Benchmark for Bi2Pd(SeO3)4 (P21/c)

Band gap: expt.: 2.06 eV (powder, diffuse reflectance absorption edge) | calculated: HSE06 3.87 eV; r2SCAN 2.31 eV